DFT results

Formula, Symmetry, Case, Functional, Remark, Result, lab value
GeO2, I41/amd, -, CHGNet 0.3.0 (machine-learned potential), -, volume 11 Å³ per atom, GeO2 (P42/mnm): volume 9.23 Å³/atom (diffraction)
Na₈SeS₃, Pm-3m, -, DFT-PBE, -, m_e* 0.27 m₀, -
MgZn₅O₆, R3, -, vdW-DF-cx, -, calculated direct band gap 1.217 eV, -
KI, -, "atomically thin sheet, using the TlI cell parameters", HSE06@PBE, -, calculated band gap 5.0 eV, -
InBN2, P-6m2, -, DFT (LDA), -, E_f 0.8 eV/atom, -
Ga₂AlAs₂Bi, I-4m2, -, PET-MAD-S 1.6 (machine-learned potential), without LO-TO splitting, highest Γ-point phonon frequency 354 cm-1, -
Cs₂S₃, Cmc2₁, -, DFT-PBEsol, -, m_e* 0.65 m₀, -
TiZrGe, Cmcm, -1.2% (001) biaxial strain, RPBE, -, N(E_F) 1.304 states/eV per atom; strain-induced change in total energy 4.087 meV/atom; mean in-plane normal stress in the tension-positive convention -2.967 GPa, -
GaAlO₃, Cm, +0.75% (001) biaxial strain, DFT-PBEsol, -, a-axis length 12.13 Å; lattice parameter b 3.006 Å; lattice parameter c 5.716 Å; mass density 4.754 g/cc; nearest-neighbor distance averaged over all atoms 1.831 Å; minimum first-shell coordination distance d_min of Al 1.780 Å, -
Ni₅AuSn₂, Amm2, -3% strain applied along the [010] axis, DFT-PBEsol, -, volume 13 Å³ per atom, -
Hf3TiO8, I-42m, -, DFT-PBE, -, a-axis length 5.034 Å; lattice parameter c 10.47 Å; mass density 8.907 g/cc; nearest-neighbor distance averaged over all atoms 1.981 Å, -
Cu₂Al₃, Immm, -, DFT-PBEsol, -, calculated band gap 0.0 eV, -